According to r2SCAN, Reuss's bound, as under hydrostatic pressure, BaV2O6·H2O [P212121] has a bulk modulus of 30 GPa.
According to r2SCAN+D4, alpha-MnAs [P63/mmc] has a spin moment of Mn of 3.69 μB and a spin moment of As of 0.17 μB. When MnAs (P63/mmc) is measured, the ordered moment is 3.3 μB (for Mn, 4 K, neutron diffraction) and the ordered moment is 0.23 μB (NiAs type, for As, antiparallel to Mn moment, ferromagnetic state, neutron diffraction).
At the revPBE+D3, Reuss's bound, as under hydrostatic pressure level, Na2Mg(CO3)2 [R-3] shows a bulk modulus of 65 GPa. In experiments on it, the bulk modulus is 71.1 GPa (single crystal, synchrotron single-crystal XRD in a diamond-anvil cell to 13.7 GPa).
At the PBE level, YAg2 [I4/mmm] shows a lattice constant a of 3.749 Å and a lattice constant c of 9.271 Å. As measured, it has a = 3.701, c = 9.201 Å (MoSi2 type).
At the PBEsol level, BaMn2Sb2 [I4/mmm] shows a formation energy of -0.33 eV per atom.
At the revPBE level, Mg2Pb [Fm-3m] shows an isotropic shear modulus of 21.8 GPa, an isotropic Young's modulus of 53.5 GPa, an isotropic Poisson's ratio of 0.228, an elastic constant C11 of 56.8 GPa, an elastic constant C12 of 20.8 GPa and an elastic constant C13 of 20.8 GPa. Experiment gives it a shear modulus of 28.4 GPa (Voigt average from measured stiffnesses), a Young's modulus of 68.2 GPa, a Poisson's ratio of 0.21, a C11 of 71.7 GPa and a C12 of 22.1 GPa.
According to MS2, TlSe-type TlInTe2 has a formation energy of -0.33 eV per atom.
At the r2SCAN+rVV10, corrected for spin-orbit coupling level, tetragonal Na3SbS4 shows a formation energy of -0.94 eV per atom.
According to MS2, cristobalite-type BPO4 [I-4] has a formation energy of -2.36 eV per atom.
According to B3LYP, cubic BaZrO3 [Pm-3m] (remark: the highest polar mode's) has a TO phonon at Γ of 480 cm⁻¹.
At the r2SCAN+rVV10 level, wolframite-type MgWO4 [P2/c] shows an elastic constant C33 of 305 GPa, an elastic constant C44 of 80.4 GPa and an elastic constant C66 of 48.9 GPa.
At the vdW-DF-cx level, full-Heusler Ru2TiSn shows a lattice constant a of 6.230 Å.
According to LDA, Cu2O(SO4) [C2/m] has a lattice constant a of 9.135 Å, a lattice constant b of 6.197 Å, a lattice constant c of 7.526 Å and a cell angle β of 121.93 degrees. In the lab, it shows a = 9.37, b = 6.319, c = 7.639 Å (on the paper's own axes).
According to r2SCAN+D4, PbO-type FeTe has a spin moment of Fe of 3.08 μB. Experimentally, it has an ordered moment of 2 μB (for Fe, approximate, slightly off-stoichiometric).
At the PBE level, NaBa2Cu3S5 [C2/m] shows a theoretical band gap of 0.49 eV.
At the SCAN level, orthorhombic BiTaO4 shows a lattice constant a of 5.661 Å, a lattice constant b of 11.731 Å and a lattice constant c of 4.977 Å. Measurements on BiTaO4 (Pnna) find a = 5.638, b = 11.773, c = 4.961 Å (diffraction, on the paper's own axes).
According to revPBE, beta-GaS (remark: it relaxed far from the starting structure; of the electrons alone, at long wavelengths) has a refractive index of 2.11 and a birefringence of 0.716. When GaS (P63/mmc) is measured, the refractive index is 2.715 (at 633 nm).
According to r2SCANh, TlAgSe2 [P-31m] has a net magnetic moment of 0.08 μB per atom.
At the vdW-DF3-opt2 level, alpha-Zr [P63/mmc] shows an isotropic shear modulus of 32.4 GPa, an isotropic Young's modulus of 87.7 GPa, an isotropic Poisson's ratio of 0.352, an elastic constant C11 of 148 GPa, an elastic constant C12 of 68.5 GPa and an elastic constant C13 of 71.5 GPa. Experiment gives it a shear modulus of 33 GPa (hexagonal), a Young's modulus of 95 GPa (298 K, commercial purity, typical value), a Poisson's ratio of 0.35 (298 K, grade 702, commercial purity), a C11 of 143.68 GPa (hcp, single crystal, 298 K), a C12 of 72.8 GPa (single crystal, ultrasonic) and a C13 of 67 GPa (single crystal).
At the r2SCANh level, Bi2O2Se [I4/mmm] shows a volume of 18.4 Å³ per atom. In the lab, it shows a volume of 18.49 Å³/atom (diffraction).
At the vdW-DF3-opt2 level, sperrylite (PtAs2) shows a bulk modulus of 142 GPa. In experiments on it, the bulk modulus is 220 GPa (high-pressure equation of state).
According to vdW-DF3-opt2, AlB2-type YSi2 has a formation energy of -0.55 eV per atom.
At the PBE level, yttrium gallium garnet (Y3Ga5O12) shows an isotropic shear modulus of 79.9 GPa, an isotropic Young's modulus of 204 GPa, an isotropic Poisson's ratio of 0.278, an elastic constant C11 of 251 GPa, an elastic constant C12 of 105 GPa and an elastic constant C13 of 105 GPa. Experiment gives it a shear modulus of 92 GPa (garnet, single crystal, average from measured elastic constants, Brillouin scattering), a Young's modulus of 235 GPa (garnet, single crystal, average from measured elastic constants, Brillouin scattering), a Poisson's ratio of 0.28 (garnet, single crystal, average from measured elastic constants, Brillouin scattering), a C11 of 290.3 GPa (garnet, single crystal, 300 K) and a C12 of 117 GPa (garnet).
According to PBE+U, double perovskite Ba2MgWO6 [Fm-3m] (remark: the highest polar mode's) has a TO phonon at Γ of 569 cm⁻¹.